ClCsI2Sn (Pmmm, No. 47) by PBE0 → computed bandgap energy 2.83 eV
Ag3Cu3Sn2 (Pmm2, No. 25), ε_biax = -1.5% in the (100) plane by LDA (remark: doubtful) → energy relative to the unstrained structure 3.443 meV per atom
Al3SSe2, two-dimensional crystal by PBE (remark: doubtful) → electron band mass 0.51 m0
CoNiSi2 (Pmn21, No. 31), ε_biax = +1% in the (100) plane by PBE → maximum distance from Co to its first-shell neighbors 2.749 Å, relative change in the (100) interplanar spacing -1.722 %
Cu2GaInO4 (P2/m, No. 10) by PBEsol+D3(BJ) → electron band mass 0.49 m0
NbV (Pm-3m), on the lattice of NbW by rVV10 → magnetization M 0.00 μ_B/atom
Ba3HfO9Ti2 (Pmm2, No. 25), ε_biax = +1.6% in the (001) plane by PBE → energy relative to the unstrained structure 6.140 meV per atom, mean biaxial stress (tension positive) 4.559 GPa
InO3Ti (R3c, No. 161) by WC → density of states within about 0.2 eV of the Fermi energy 0.545 states/eV per atom
luzonite AlAs4Ga3 (P-43m, No. 215) by r²SCAN → volume 22.8 Å³/atom
Se5S (P1), +1% uniaxial strain along [001] by LDA → volume 22.7 Å³/atom
high tridymite (O2Si), ε_biax = -3% in the (11-20) plane by PBE → computed Eg^dir 5.270 eV; vs expt.: unstrained O2Si (P42/mnm): optical gap 8.75 eV (single crystal, 290 K, optical absorption threshold)
rutile-type ZrO2 (P42/mnm), +1% biaxial strain in the (001) plane by MACE-MPA-0+D3(BJ) (machine-learned potential) → energy relative to the unstrained structure 2.535 meV per atom, mean biaxial stress (tension positive) 3.052 GPa
N2TaV (Imm2, No. 44) by PBEsol → volume 9.6 Å³/atom
GeSi3 (Fmm2, No. 42), ε_biax = -1% in the (100) plane by PBE → volume 22.2 Å³/atom
NbMoCu3Al3 (Pm) by PET-MAD-S 1.6 (machine-learned potential) → E_f -0.04 eV/atom
InAlN2 (P3m1), -3% uniaxial strain along [0001] by r²SCAN → electron band mass 0.18 m0